rock-salt CrN in Fm-3m by PBE (remark: not the ground state) -> density of states within about 0.2 eV of the Fermi level 0.821 states/eV per atom, mean Fermi velocity 2.231 10⁵ m/s, spin polarisation near the Fermi level 78.31 %, largest spin moment on one atom 2.909 μB; vs measured: ordered moment 2.4 μB (for Cr, in the orthorhombic phase below the Néel point, by neutron diffraction)
MnAu2Al in Fm-3m by PBEsol -> volume 16 Å³/atom
cubic lanthanum chromite in Pm-3m, cubic, with the lattice vectors of LaVO$_{3}$ by r2SCAN -> largest spin moment on one atom 2.712 μB; vs measured: unstrained LaCrO3 (Pnma): ordered moment 2.49 μB (powder, for Cr, neutron diffraction)
trigonal Ti$_{2}$YScO$_{6}$ in P3m1, trigonal by r2SCAN -> energy of formation -3.3 eV/atom
orthorhombic ordered Mg$_{0.5}$Zn$_{0.5}$O in Pmc2$_{1}$, orthorhombic by PBEsol -> static permittivity 8
tetragonal CuFe$_{7}$C$_{2}$ in P4/mmm, tetragonal, -0.5% (001) biaxial strain by LDA -> net moment 1.3 μB/atom
cubic RbO$_{4}$I in F-43m, cubic, pressurized to 3 GPa by MACE-MPA-0 (machine-learned potential) -> volume 22 Å³/atom; vs measured: RbO4I (I41/a) at ambient pressure: volume 19.04 Å³/atom (diffraction)
monoclinic CoNi$_{3}$Ge$_{4}$ in Pm, monoclinic, -1.2% (001) biaxial strain by PET-OMat-S (machine-learned potential) -> energy relative to the unstrained cell 2.585 meV/atom, mean in-plane stress, positive in tension -2.596 GPa
ZrNbF6 in Fm-3m by PBEsol -> density 3.504 g/cm³, mean distance to the nearest neighbour 2.064 Å, lattice constant a 8.268 Å, mean distance from the Nb site to its 6 nearest neighbours 2.070 Å
TiFe3O6 in R3 by r2SCAN -> density of states within about 0.2 eV of the Fermi level 0.349 states/eV per atom, spin polarisation near the Fermi level -100 %, largest spin moment on one atom 3.824 μB
wurtzite SnC in P63mc, started as wurtzite by LDA (remark: doubtful: it includes the strain energy of another functional's geometry) -> energy of formation 0.8 eV/atom
orthorhombic PtPdSi$_{2}$ in Pmn2$_{1}$, orthorhombic by LDA -> density of states within about 0.4 eV of the Fermi level 0.265 states/eV per atom
trigonal In$_{2}$AlSb$_{3}$ in P-3m1, trigonal by PET-MAD-S 1.6 (machine-learned potential) -> bulk modulus 54 GPa
cubic FeCoPd$_{2}$ in F-43m, cubic, with the lattice vectors of FeCoNi$_{2}$ by PBEsol -> density of states within about 0.2 eV of the Fermi level 0.916 states/eV per atom, mean Fermi velocity 2.857 10⁵ m/s, spin polarisation near the Fermi level -40.02 %, largest spin moment on one atom 2.735 μB
trigonal ordered AlSe$_{0.75}$S$_{0.25}$ in P3m1, trigonal by PBE+D3 -> mean electron mass 0.49 m_e
tetragonal ZrSnS$_{4}$ in I-4, tetragonal by PBEsol -> lattice constant a 5.609 Å, lattice constant c 10.53 Å, density 3.392 g/cm³, mean distance to the nearest neighbour 2.408 Å